{"formula": "Pt₃Si", "sg": "Pm3̄m, #221", "xc": "DFT-LDA", "cell volume per atom [A^3/atom]": 14.2}
{"formula": "NdInOSe2", "sg": "P4/nmm", "case": "at 1.5 GPa", "xc": "r2SCAN meta-GGA", "cell volume per atom [A^3/atom]": 21.7}
{"formula": "wurtzite GaN", "sg": "P63mc", "experimental value": "volume = 11.52 Å³/atom (diffraction)", "xc": "PET-OMat-S (machine-learned potential)", "cell volume per atom [A^3/atom]": 11.8}
{"formula": "ZrSnTe₄", "sg": "I4̄, #82", "xc": "DFT-LDA", "cell volume per atom [A^3/atom]": 34.8}
{"formula": "CdGeBi₂", "sg": "I4̄2d, #122", "xc": "DFT-LDA", "cell volume per atom [A^3/atom]": 33.0}
{"formula": "Sc₂As", "sg": "P4/nmm, #129", "xc": "BEEF-vdW", "cell volume per atom [A^3/atom]": 20.0}
{"formula": "BaZnOS", "sg": "P63mc", "experimental value": "BaZnOS (Cmcm): volume = 19.47 Å³/atom (240 K, diffraction)", "xc": "HSE06 hybrid DFT", "cell volume per atom [A^3/atom]": 21.6}
{"formula": "In₄NSb₃", "sg": "Pmm2, #25", "xc": "r2SCAN+D3(BJ)-ATM+SOC", "cell volume per atom [A^3/atom]": 28.7}
{"formula": "Zr₃MoCu₂", "sg": "P4/mmm, #123", "xc": "DFT (PBEsol)", "cell volume per atom [A^3/atom]": 17.3}
{"formula": "SrAg2O2", "sg": "I41/amd", "xc": "DFT (PBEsol)", "cell volume per atom [A^3/atom]": 16.4}
{"formula": "Ru₃Ga", "sg": "I4/mmm, #139", "xc": "r2SCAN meta-GGA", "cell volume per atom [A^3/atom]": 13.7}
{"formula": "ordered In₀.₅Al₀.₅P₀.₅Sb₀.₅", "sg": "R3m, #160", "case": "-1.2% uniaxial strain parallel to [11̄00]", "xc": "HSE06 hybrid DFT", "cell volume per atom [A^3/atom]": 27.2}